DFT results

Crystal & Symmetry & System & Method & Remark & Result & lab value \\
\hline
ZrSn$_{2}$PtSe$_{8}$ & P2/m & nanosheet, 1-layer & PBEsol & - & CBM depth below vacuum 5.47 eV & - \\
SrPd$_{2}$AsP & I4mm & neutral phosphorus vacancy, 25 atoms per supercell, pure elements as reference & PBEsol & - & formation enthalpy 1.89 eV & - \\
Al$_{5}$As$_{4}$Sb & I$\bar{4}$ & tellurium dopant on an antimony site, 1 of 4 replaced & PBE & - & a-axis lattice constant 9.207 Å; lattice constant c 5.838 Å; average of the 4 shortest interatomic distances from the doping site 2.747 Å; relative change in volume per atom -0.088 % & - \\
TiSnS$_{2}$Se$_{2}$ & Pm & nanosheet, 1-layer & optB88-vdW & doubtful: it includes the strain energy of another functional's geometry & energy of cleavage 0.32 J/m2 & - \\
ilmenite-type magnesium metagermanate & R$\bar{3}$ & - & SevenNet-l3i5 (machine-learned potential) & - & atomic volume 10.1 Å^3/atom & volume = 9.67 Å³/atom (diffraction) \\
Ca$_{2}$Au$_{2}$Pb & P4/mbm & (100)-oriented surface, 11.7 Å slab & PBE+D3(BJ) & doubtful & mean density of states in a window of roughly ±0.2 eV centred on E$_{F}$ 0.489 states/eV per atom & - \\
Au$_{3}$Cu & - & film, in (111) orientation,, ≈9 Å thick, Au → Mg substitution at the outermost Au sites & PBE & doubtful & mean density of states in a window of roughly ±0.2 eV centred on E$_{F}$ 0.398 states/eV per atom & - \\
Pt2Si & I4/mmm & (100) surface, 9.9 Å film & PBE & - & average nearest-neighbor distance ⟨d$_{NN}$⟩ 2.461 Å; film thickness t from the outermost nuclear positions 8.031 Å; minimum interatomic distance 2.428 Å & - \\
β-Si3N4 & P63/m & (0001) surface, 5.8 Å film & HSE06 & - & ionization potential (IP) 7.03 eV & - \\
PbSnS$_{2}$ & R$\bar{3}$m & - & PBE & - & calculated energy gap between occupied and unoccupied states 0.043 eV & - \\
WN (tungsten mononitride) & P3m1 & neutral hydrogen interstitial defect, 36-atom host supercell, N-rich regime & PBE & doubtful: it includes the strain energy of another functional's geometry & formation enthalpy 0.01 eV & - \\
HfTaSe$_{3}$Te & Pm & neutral hafnium vacancy (next to 3 Se and 3 Te), 24 atoms per supercell, pure elements as reference & r2SCAN+D3(BJ) & - & formation enthalpy 3.93 eV & - \\
WS$_{2}$ (tungsten(IV) sulfide) & P6$_{3}$/mmc & nanosheet, 2-layer & LAK & - & CBM depth below vacuum 3.88 eV & WS2 (R3m): electron affinity = 3.62 eV (film, 1 layer, inverse photoemission with UPS) \\
rock salt zirconium(III) nitride & Fm$\bar{3}$m & - & PBEsol & - & atomic volume 11.8 Å^3/atom & volume = 11.99 Å³/atom (diffraction) \\
SiGeO4 & Cmmm & neutral O vacancy (next to 2 Ge and 1 Si), 24-atom cell, from the pure elements & LDA & doubtful: it includes the strain energy of another functional's geometry & formation enthalpy 5.28 eV & - \\
TlYS$_{2}$ & R$\bar{3}$m & (11$\bar{2}$0)-oriented surface, 7.9 Å slab & GLLB-SC & - & calculated minimum direct band gap 3.968 eV & - \\